{"formula": "delafossite PdCoO2", "case": "Pt_{Pd}, 25% Pt", "xc": "r2SCAN meta-GGA", "unit-cell parameter a [Å]": 2.825, "cell length c [Å]": 17.77, "doped-site bond distance d_avg, averaged over the 2 nearest neighbours [Å]": 1.992, "change in cell volume per atom [%]": 0.064}
{"formula": "orthorhombic InGa4AlP6", "sg": "Pmm2", "xc": "r2SCAN meta-GGA", "unit-cell parameter a [Å]": 3.903, "lattice parameter b [Å]": 3.908, "cell length c [Å]": 16.64}
{"formula": "hexagonal BaAgP", "sg": "P6_3/mmc", "expt.": "a = 4.496, c = 8.828 Å (diffraction)", "xc": "HSE06 hybrid DFT", "unit-cell parameter a [Å]": 4.507, "cell length c [Å]": 8.927, "D_calc [g/cm3]": 5.839, "average distance from each atom to its closest neighbor [Å]": 2.878, "minimum atomic pair distance r_min [Å]": 2.602}
{"formula": "BaSi4O9", "sg": "P-6c2", "case": "H substituting for O (3-fold site), 1 in 18", "xc": "r2SCAN meta-GGA", "unit-cell parameter a [Å]": 6.578, "cell length c [Å]": 9.322, "doped-site bond distance d_avg, averaged over the 2 nearest neighbours [Å]": 1.987, "change in cell volume per atom [%]": 2.534}
{"formula": "orthorhombic TaNbMo2S8", "sg": "Pmm2", "case": "Bi_{Nb}, 1 in 4", "xc": "r2SCAN+D3(BJ)", "unit-cell parameter a [Å]": 3.290, "lattice parameter b [Å]": 12.13, "cell length c [Å]": 5.681, "doped-site bond distance d_avg, averaged over the 6 nearest neighbours [Å]": 2.678, "change in cell volume per atom [%]": 2.412}
{"formula": "monoclinic Pb8S6SeTe", "sg": "P2/m", "case": "Bi_{Pb} (site 3 of 4), 1 in 16", "xc": "r2SCAN meta-GGA", "unit-cell parameter a [Å]": 7.407, "lattice parameter b [Å]": 4.327, "cell length c [Å]": 14.15, "doped-site bond distance d_avg, averaged over the 6 nearest neighbours [Å]": 2.889, "change in cell volume per atom [%]": 0.072}
{"formula": "tetragonal Ru3Pt5", "sg": "P4/mmm", "xc": "r2SCAN meta-GGA", "unit-cell parameter a [Å]": 2.723, "cell length c [Å]": 15.74, "D_calc [g/cm3]": 18.18, "average distance from each atom to its closest neighbor [Å]": 2.705, "minimum atomic pair distance r_min [Å]": 2.703}
{"formula": "monoclinic Pt5PdTe12", "sg": "C2/m", "case": "Cl_{Te} (site 1 of 4), 1 in 24", "xc": "r2SCAN+D3(BJ)", "unit-cell parameter a [Å]": 6.903, "lattice parameter b [Å]": 11.95, "cell length c [Å]": 11.54, "doped-site bond distance d_avg, averaged over the 3 nearest neighbours [Å]": 2.735, "change in cell volume per atom [%]": -0.166}